First-principles data

strontianite (SrCO3) | PBE | volume 13.4 Å³ per atom [experiment: volume 12.76 Å³/atom (diffraction)]
A15 V3Ga | rev-vdW-DF2 | longitudinal speed of sound 5.36 km/s | transverse speed of sound 1.49 km/s | Debye temperature 213 K [experiment: Debye temperature 310 K (A15, calorimetric)]
galena (PbS) (Fm-3m) | HSEsol | lattice constant a 5.895 Å [experiment: a = 5.94 Å (cubic)]
TiRh (P4/mmm) | r²SCAN | longitudinal speed of sound 5.67 km/s
NaCl-type TbN | B3LYP | energy of formation -1.79 eV per atom [experiment: formation enthalpy -332 kJ/mol (rock salt)]
Be3Al2Si6O18 (P6/mcc) | r²SCAN | elastic constant C33 289 GPa | elastic constant C44 65.7 GPa | elastic constant C66 90.1 GPa [experiment: C33 277.6 GPa (beryl, single crystal, 298 K), C44 65.36 GPa (beryl, single crystal, 298 K), C66 91 GPa (beryl, single crystal, adiabatic)]
LiV3O8 (P2_1/m) | PBE0 | lattice constant a 6.775 Å | lattice constant b 3.542 Å | lattice constant c 11.753 Å | cell angle β 105.10 degrees
SrFe2As2 (I4/mmm) | PBE | lattice constant a 3.944 Å | lattice constant c 12.179 Å [experiment: a = 3.929, c = 12.317 Å]
BaLa2In2Se7 (Pbam), based on the r²SCAN-rVV10 crystal structure | evGW0 | theoretical band gap 2.02 eV
β-LiGaO2 | HSE06 | volume 10.8 Å³ per atom [experiment: volume 10.75 Å³/atom (diffraction)]
Fe2TiO4 (Imma) | r2SCAN0 | theoretical band gap 2.26 eV [experiment: Fe2TiO4 (Fd-3m): band gap 2.2 eV]
RhSi (P2_1/c) | HSEsol | theoretical band gap 0.00 eV